compound	space group	method	volume per atom [A^3/atom]	observed
rock-salt RbCl	Fm-3m	DFT (PBEsol)	35.0	volume 35.63 Å³/atom (diffraction)